DFT results

[SevenNet-0 (machine-learned potential)] cubic Cs2LiSbI6 (space group Fm-3m), -1.5% (001) biaxial strain (remark: without LO-TO splitting): highest phonon wavenumber at q = 0 (without LO–TO splitting) = 177 cm^-1
[MACE-MPA-0+D3(BJ) (machine-learned potential)] trigonal B6As5N (space group P31m) (remark: without LO-TO splitting): highest phonon wavenumber at q = 0 (without LO–TO splitting) = 619 cm^-1
[PBEsol] InBiSTe2, sheet (remark: without LO-TO splitting): highest phonon wavenumber at q = 0 (without LO–TO splitting) = 225 cm^-1
[SevenNet-l3i5 (machine-learned potential)] tetragonal Ba2ZrSnO6 (space group P4/mmm) (remark: without LO-TO splitting): highest phonon wavenumber at q = 0 (without LO–TO splitting) = 726 cm^-1
[PBEsol] tetragonal LiNbO3 (space group P4mm), applied [001]–[110] shear of +1.12% (remark: without LO-TO splitting): highest phonon wavenumber at q = 0 (without LO–TO splitting) = 747 cm^-1; vs experiment: unstrained LiNbO3 (R-3): highest zone-centre phonon = 738 cm⁻¹ (powder, Raman scattering)
[PBEsol] Sc2InAlN4 (space group R-3m) (remark: without LO-TO splitting): highest phonon wavenumber at q = 0 (without LO–TO splitting) = 672 cm^-1
[PET-MAD-S 1.6 (machine-learned potential)] Li2O (space group Fm-3m) (remark: without LO-TO splitting): highest phonon wavenumber at q = 0 (without LO–TO splitting) = 563 cm^-1; vs experiment: highest zone-centre phonon = 520 cm⁻¹ (antifluorite, powder, Raman spectroscopy)
[PBEsol] omega-Ta (space group P6/mmm) (remark: without LO-TO splitting): highest phonon wavenumber at q = 0 (without LO–TO splitting) = 153 cm^-1
[SevenNet-0+D3(BJ) (machine-learned potential)] rhombohedral InSbSe2Te (space group R3m), in the unit cell of BiSbSe2Te (remark: without LO-TO splitting): highest phonon wavenumber at q = 0 (without LO–TO splitting) = 168 cm^-1
[Tersoff (force field)] SiGe (space group P3m1), +0.75% uniaxial strain along [0001] (remark: without LO-TO splitting): highest phonon wavenumber at q = 0 (without LO–TO splitting) = 509 cm^-1; vs experiment: Si0.5Ge0.5 (diamond-type random alloy, Fd-3m): highest zone-centre phonon = 490 cm⁻¹ (film, 300 K, Raman scattering)
[PET-OMat-S (machine-learned potential)] trigonal InGaAlN3 (space group P3m1) (remark: without LO-TO splitting): highest phonon wavenumber at q = 0 (without LO–TO splitting) = 740 cm^-1
[MACE-MPA-0 (machine-learned potential)] tetragonal Pb2BiNbO6 (space group P4/mmm) (remark: without LO-TO splitting): highest phonon wavenumber at q = 0 (without LO–TO splitting) = 690 cm^-1
[SevenNet-0+D3(BJ) (machine-learned potential)] monoclinic Ga2GeSiO7 (space group Cm) (remark: without LO-TO splitting): highest phonon wavenumber at q = 0 (without LO–TO splitting) = 1089 cm^-1
[MACE-MPA-0 (machine-learned potential)] Fe3Co4Pt (space group Cmmm) (remark: without LO-TO splitting): highest phonon wavenumber at q = 0 (without LO–TO splitting) = 260 cm^-1
[SevenNet-0+D3(BJ) (machine-learned potential)] orthorhombic BiSbS2I2 (space group Pmn21), ε_[100] = +1%, uniaxial (remark: without LO-TO splitting): highest phonon wavenumber at q = 0 (without LO–TO splitting) = 281 cm^-1
[PBE] trigonal InScNAs (space group P3m1) (remark: without LO-TO splitting): highest phonon wavenumber at q = 0 (without LO–TO splitting) = 453 cm^-1
[PET-MAD-S 1.6 (machine-learned potential)] orthorhombic Hg2MgSe2Te (space group Immm) (remark: without LO-TO splitting): highest phonon wavenumber at q = 0 (without LO–TO splitting) = 188 cm^-1
[r2SCAN] Th2BiN2 (space group I4/mmm) (remark: without LO-TO splitting): highest phonon wavenumber at q = 0 (without LO–TO splitting) = 547 cm^-1
[LDA] trigonal Ga2AlAsSb2 (space group P3m1) (remark: without LO-TO splitting): highest phonon wavenumber at q = 0 (without LO–TO splitting) = 361 cm^-1
[PET-OMat-S (machine-learned potential)] cubic FeCoNiPb (space group F-43m) (remark: without LO-TO splitting): highest phonon wavenumber at q = 0 (without LO–TO splitting) = 180 cm^-1
[PBE] hexagonal FePd (space group P63/mmc) (remark: without LO-TO splitting): highest phonon wavenumber at q = 0 (without LO–TO splitting) = 228 cm^-1
[PET-MAD-S 1.6 (machine-learned potential)] ZrTiN2 (space group P-6m2) (remark: without LO-TO splitting): highest phonon wavenumber at q = 0 (without LO–TO splitting) = 676 cm^-1
[PET-MAD-S 1.6 (machine-learned potential)] tetragonal MgZnSe2 (space group P-4m2) (remark: without LO-TO splitting): highest phonon wavenumber at q = 0 (without LO–TO splitting) = 309 cm^-1
[PET-OMAD-S (machine-learned potential)] SnCd2S3 (space group I4/mmm) (remark: without LO-TO splitting): highest phonon wavenumber at q = 0 (without LO–TO splitting) = 259 cm^-1